DFT results

Crystal & Symmetry & System & Functional & Remark & Result & lab value \\
\hline
rhombohedral CdCrF$_6$ & R-3, #148 & neutral cadmium on the chromium site, supercell size: 32 atoms & DFT-r2SCAN & - & mean outward relaxation of the nearest neighbours around the defect 0.329 Å; largest displacement magnitude among host-lattice atoms 0.348 Å & - \\
trigonal K$_2$O & P-3m1, #164 & - & B3PW91 & - & mean atomic volume 33.7 A^3/atom & K2O (Fm-3m): volume 22.22 Å³/atom (diffraction) \\
triclinic Cd$_3$Ga$_2$HfO$_8$ & P1, #1 & cadmium-site aluminum (site 3 of 3), substituted fraction x = 1/6 & SevenNet-l3i5+D3(BJ) (machine-learned potential) & - & substitutional energy -4.59 eV & - \\
triclinic MoWRh$_4$ & P-1, #2 & - & DFT-r2SCAN & - & formation energy per atom -0.25 eV/atom & - \\
LiYS2 & I41/amd & neutral Y vacancy, 32-atom cell, from the pure elements & PET-OMat-S (machine-learned potential) & - & formation energy E$_f$ 9.25 eV & - \\
rhombohedral YInSe$_3$ & R3m, #160 & free-standing 2D crystal, 1-layer slab & r2SCAN+D3(BJ) & doubtful & CBM depth below vacuum 4.32 eV & - \\
trigonal LiRhSe$_2$ & P-3m1, #164 & - & DFT-PBEsol & doubtful & average high-frequency dielectric constant 21.75; directionally averaged long-wavelength refractive index 4.664 & - \\
Mg2Pd3Sb & P-3m1 & neutral Pd-on-Mg antisite (site 1 of 3), 36-atom cell, from the pure elements & vdW-DF2 & doubtful: it includes the strain energy of another functional's geometry & formation energy E$_f$ 0.88 eV & - \\